Simulation summary

Crystal, Space group, System, Functional, Remark, Highest phonon wavenumber at q = 0 (without LO–TO splitting) [cm-1], experiment
B2 RuZr, -, -, PET-OMAD-S (machine-learned potential), without LO-TO splitting, 181, -
TiP-type ZrP, -, -, PBEsol, without LO-TO splitting, 393, -
CaCd2Sb2, P-3m1, -, PBE, without LO-TO splitting, 157, -
AuCrO2, R-3m, on the lattice of AgCrO2, r²SCAN, without LO-TO splitting, 638, -
K5CsS6, Amm2, -, PET-OMAD-S (machine-learned potential), without LO-TO splitting, 474, -
zinc-blende GaP, F-43m, +1.6% biaxial strain in the (001) plane, PBE, without LO-TO splitting, 336, "unstrained GaP (F-43m): highest zone-centre phonon = 366 cm⁻¹ (300 K, infrared reflectivity)"
CuPt-type In0.5Ga0.5As, -, -0.5% biaxial strain in the (0001) plane, PET-OMAD-S (machine-learned potential), without LO-TO splitting, 241, -
Ge5Si9, R3m, -, Tersoff (force field), without LO-TO splitting, 514, -
MgSnN2, P3m1, -, PBEsol, without LO-TO splitting, 662, -
ScSbSe2Te, R3m, -, PBE+D3(BJ), without LO-TO splitting, 255, -
Ge5Si, P3m1, +0.75% biaxial strain in the (11-20) plane, MACE-MPA-0 (machine-learned potential), without LO-TO splitting, 338, -
CsKRuF6, F-43m, -, CHGNet 0.3.0 (machine-learned potential), without LO-TO splitting, 524, -
CdZnTe2, P3m1, -1% uniaxial strain along [11-20], bond-order (force field), without LO-TO splitting, 226, -
YGa2N3, P21/m, -, PET-OMat-S (machine-learned potential), without LO-TO splitting, 713, -
Na2InAl, F-43m, -, SevenNet-l3i5 (machine-learned potential), without LO-TO splitting, 199, -
paraguanajuatite (Bi2Se3), -, -, PBE+D3(BJ), without LO-TO splitting, 178, "highest zone-centre phonon = 180 cm⁻¹ (bulk A1g(2) mode, cooled in He-flow cryostat, Raman scattering)"